First-principles data

## Cd<sub>2</sub>Cu<sub>2</sub>Ca<sub>3</sub>P<sub>4</sub> in P-3m1, #164, on the lattice of Ca3Cu2Zn2P4
PET-OMAD-S (machine-learned potential) results
G<sub>Hill</sub>: 51.41 GPa
isotropic Young's modulus in the Voigt–Reuss–Hill (VRH) scheme: 130.3 GPa
elastic stiffness coefficient c<sub>11</sub>: 188.9 GPa
elastic stiffness coefficient c<sub>12</sub>: 70.74 GPa
elastic stiffness coefficient c<sub>13</sub>: 59.34 GPa
elastic stiffness coefficient c<sub>33</sub>: 112.8 GPa

## TiNb<sub>2</sub>N<sub>3</sub> in Immm, #71
PET-OMat-S (machine-learned potential) results
atomic volume: 10.6 A^3/atom

## C<sub>2</sub>H<sub>7</sub>N<sub>3</sub>O<sub>2</sub> in P-1, #2, +2.4% biaxial strain in the (010) plane, other dimensions held
MACE-MPA-0+D3(BJ) (machine-learned potential) results
energy relative to the unstrained structure: 1.304 meV atom⁻¹
⟨σ<sub>∥</sub>⟩ (tension positive): 0.859 GPa

## Bi<sub>2</sub>Ba<sub>2</sub>O<sub>7</sub> in C2/m, #12, -3.6% biaxial strain in the (010) plane
DFT (PBEsol) results
average electron effective mass: 0.57 m_0

## Ni<sub>9</sub>Co<sub>2</sub>Mn in P4/mmm, #123
PET-OMat-S (machine-learned potential) results
remark: without LO-TO splitting
highest optical phonon frequency at Γ: 281 cm^-1

## BiSbSTe2 in Cm
PET-OMat-S (machine-learned potential) results
remark: doubtful: it relaxed to a cell whose proportions differ from the given one's by over 8%
formation energy per atom: 0.07 eV per atom

## KCa2BiO5 in Immm
DFT (PBEsol) results
remark: doubtful: two programs disagree under PBEsol
directionally averaged hole effective mass (harmonic mean): 1.925 m_0

## HfGeSi2O8 in P3, -0.8% biaxial strain in the (0001) plane
PET-OMAD-S (machine-learned potential) results
atomic volume: 18.5 A^3/atom

## Fe<sub>5</sub>Pt in C2/m, #12, spins ferromagnetic
HSE06 hybrid DFT results
atomic volume: 12.9 A^3/atom

## InB<sub>4</sub>N<sub>5</sub> in I-4, #82
HSE06 hybrid DFT results
theoretical E<sub>g</sub>: 5.68 eV

## LaLiS<sub>2</sub> in R-3m, #166
DFT (PBEsol) results
remark: without LO-TO splitting
highest optical phonon frequency at Γ: 276 cm^-1

## InCo<sub>7</sub> in Fm-3m, #225, at 7.5 GPa
PBEsol+DMFT results
theoretical E<sub>g</sub>: 0.00 eV

## wurtzite-derived beryllium silicon nitride, -0.75% biaxial strain in the (001) plane
DFT (PBEsol) results
average electron effective mass: 0.47 m_0

## W<sub>3</sub>Ti<sub>5</sub>CN<sub>3</sub> in Imm2, #44, at 2 GPa
r2SCAN meta-GGA results
longest N–X distance (X = first-shell neighbor): 2.135 Å
ΔV/V<sub>0</sub>: -0.763 %

## Ni<sub>2</sub>PtTa in P4/mmm, #123
DFT (PBEsol) results
lowest optical-branch frequency at the BZ center (negative for an imaginary mode): 103.2 cm^-1

## CaSbO3 in C2/m, on the lattice of SrSbO3
DFT (PBEsol) results
average electron effective mass: 0.46 m_0

## Hf<sub>3</sub>Pb<sub>2</sub>CaO<sub>9</sub> in Cmmm, #65, at 1.5 GPa
r2SCAN meta-GGA results
average electron effective mass: 0.58 m_0

## SnPt<sub>6</sub>Co in P4/mmm, #123
PBEsol+SOC results
net magnetic moment μ: 0.41 μB/atom

## β-lithium orthotantalate in C2/c, #15, -1% uniaxial strain along [001]
DFT (PBEsol) results
energy relative to the unstrained structure: 0.576 meV atom⁻¹
σ (uniaxial, tension positive): -1.704 GPa

## V<sub>2</sub>ErTl<sub>3</sub>O<sub>8</sub> in P-3m1, #164
DFT (PBEsol) results
net magnetic moment μ: 0.21 μB/atom

## CdKRbO<sub>2</sub> in I4mm, #107, -1.5% biaxial strain in the (001) plane
mBEEF results
atomic volume: 23.4 A^3/atom

## ZnCd<sub>5</sub>S<sub>5</sub>Se in Cm, #8
DFT-LDA results
remark: doubtful: it includes the strain energy of another functional's geometry
formation energy per atom: -0.67 eV per atom

## CuNpCsS<sub>3</sub> in Cmcm, #63
CHGNet 0.3.0 (machine-learned potential) results
atomic volume: 26.2 A^3/atom
experiment: volume 25.55 Å³/atom (100 K, diffraction)

## La4BiAs2Te in P2/m
r2SCAN+SOC results
D(E) averaged from about 0.2 eV below to about 0.2 eV above E<sub>F</sub>: 0.332 states/eV per atom

## 21R-SiC in R3m, +2.25% shear strain between [1-100] and [0001]
r2SCAN meta-GGA results
directionally averaged hole effective mass (harmonic mean): 0.601 m_0
energy relative to the unstrained structure: 2.881 meV atom⁻¹
σ<sub>shear</sub>: 3.975 GPa
experiment: unstrained SiC (α, P63mc): hole mass 1 m_e (weighted average)

## Zn<sub>6</sub>SSe<sub>2</sub>Te<sub>3</sub> in Pmm2, #25
r2SCAN meta-GGA results
atomic volume: 25.0 A^3/atom

## Zr<sub>2</sub>Pt<sub>2</sub>O in P4/mmm, #123
r2SCAN meta-GGA results
crystal density: 12.26 g cm⁻³
average nearest-neighbor distance: 2.330 Å
unit cell dimension a: 4.301 Å
lattice parameter c: 4.311 Å
mean radius of the first coordination shell around the platinum site: 2.917 Å

## Al<sub>4</sub>PtGe in P4/mmm, #123
DFT-LDA results
D(E) averaged from about 0.2 eV below to about 0.2 eV above E<sub>F</sub>: 0.235 states/eV per atom

## AgAu<sub>4</sub>La in F-43m, #216
PBEsol+SOC results
D(E) averaged from about 0.2 eV below to about 0.2 eV above E<sub>F</sub>: 0.512 states/eV per atom

## Co2S in Cmcm, +1.5% shear strain between [001] and [100]
PBEsol+DMFT results
maximum long-time d-shell magnetic moment in the paramagnetic phase: 0.324 μ_B
largest instantaneous d-shell magnetic moment: 1.503 μ_B
mass enhancement factor: 1.643

## ordered RbKZnSn<sub>0.5</sub>Si<sub>0.5</sub> in Amm2, #38
HSE06 hybrid DFT results
theoretical E<sub>g</sub>: 0.85 eV

## Al<sub>2</sub>CdMn in I4/mmm, #139, on the lattice of MnGaAl2
DFT-LDA results
net magnetic moment μ: 0.24 μB/atom